DFT results

Al2AsPO8 (I-4) (+1.2% biaxial strain in the (001) plane) was studied in PET-MAD-S 1.6 (machine-learned potential), where its E(ε) − E(0) equals 0.452 meV/atom and its avg. in-plane stress (+ = tension) equals 0.427 GPa.

beta-gallium(III) nitride was studied in rev-vdW-DF2, where its computed bandgap energy equals 1.61 eV. Experiment gives GaN (F-43m) a band gap of 3.3 eV (cubic).

BiAsO4 (bismuth(III) arsenate) (I-4) was studied in SevenNet-0 (machine-learned potential) (remark: without LO-TO splitting), where its highest optical phonon frequency at Γ equals 777 1/cm.

LuAgK2Cl6 (Fm-3m) (at 2 GPa) was studied in HSE06+D3(BJ)-ATM, where its computed bandgap energy equals 4.99 eV.

Within PBEsol, GaSc2N3 (P-3m1) (+1% biaxial strain in the (0001) plane, other dimensions held) is found to have an E(ε) − E(0) of 3.232 meV/atom and an avg. in-plane stress (+ = tension) of 5.258 GPa.

Within PET-MAD-S 1.6 (machine-learned potential), GaAl3N4 (P-43m) is found to have a V/N of 10.7 Å3/atom.

Within PBE+D3(BJ), BeCl2 (beryllium dichloride) (Ibam) (on the lattice of BeBr2) is found to have a computed bandgap energy of 6.25 eV.

Within PBE+D3(BJ), ordered PtSe1.5Te0.5 (P3m1) is found to have a N(E) within ~0.2 eV of E_F of 0.312 states/eV per atom, a ħω_p (directional average) of 3.453 eV, a free-carrier plasma energy in the ab plane of 3.625 eV, a bare c-axis plasma frequency ω_p,c of 3.080 eV, an orientation-averaged ρλ product of 23.52 10⁻¹⁶ Ω m² and a product of resistivity and electron mean free path in the ab plane of 22.08 10⁻¹⁶ Ω m².

HgCd2BeTe4 (Pmm2) was studied in LDA, where its computed direct gap E_g,dir equals 0.722 eV.

Li2SrGa2 (I4/mmm) was studied in RPBE, where its computed bandgap energy equals 0.00 eV.

Mn2BiBr (R3m) was studied in rev-vdW-DF2, where its V/N equals 22.5 Å3/atom.

Within PBEsol, a sheet of InSe (indium(II) selenide) is found to have an ionization energy of 5.44 eV.

NbRuO4 (Cmmm) (+1.6% uniaxial strain along [100]) was studied in HSEsol, where its computed bandgap energy equals 0.00 eV.

Within HSE06+D3(BJ), ordered Cd0.5Hg0.5Se0.5Te0.5 (R3m) (+2% biaxial strain in the (0001) plane) is found to have a computed direct gap E_g,dir of 0.314 eV.

ordered Ta0.5Nb0.5Si (R-3m) was studied in PBEsol, where its V/N equals 16.6 Å3/atom.

Within PBE, dhcp aluminium (+1% biaxial strain in the (0001) plane) is found to have a min. optical phonon freq. at Γ (imag. as negative) of 80.31 1/cm.

AlTa3C2 MAX phase was studied in r²SCAN, where its V/N equals 13.2 Å3/atom. As measured, it has a volume of 13.32 Å³/atom (293 K, diffraction).

ordered AlP0.375As0.625 (Pm) (-2.4% uniaxial strain along [001]) was studied in PBEsol (remark: doubtful), where its static dielectric constant ε_0 equals 11.1.

ZrCl4 (zirconium(IV) chloride) (P2/c) was studied in r²SCAN (remark: doubtful), where its directionally averaged hole effective mass (harmonic mean) equals 1.880 m0.

Within PBEsol, Ca2Rb3Cl7 (I4/mmm) (-1% biaxial strain in the (110) plane) is found to have an out-of-plane strain ε_⊥ for the (110) orientation of 0.899 %.

Within PBE, Ti6Fe16Sn7 (Fm-3m) is found to have a max. atomic spin moment m_s of 2.210 μB.

Within WC, PtSe (Fm-3m) is found to have a N(E) within ~0.2 eV of E_F of 0.515 states/eV per atom, an average Fermi velocity of 10.99 10⁵ m/s, a G_H of 32.32 GPa, an E_VRH of 90.49 GPa, a C11 of 290.4 GPa and a C12 of 80.41 GPa.

ScBN2 (C2/m) (on the lattice of AlBN2) was studied in LDA, where its computed bandgap energy equals 0.60 eV.

Within PET-OMat-S (machine-learned potential), ordered Cd0.5Hg0.5BeS2 (P3m1) (+1.5% uniaxial strain along [0001]) is found to have a V/N of 20.2 Å3/atom.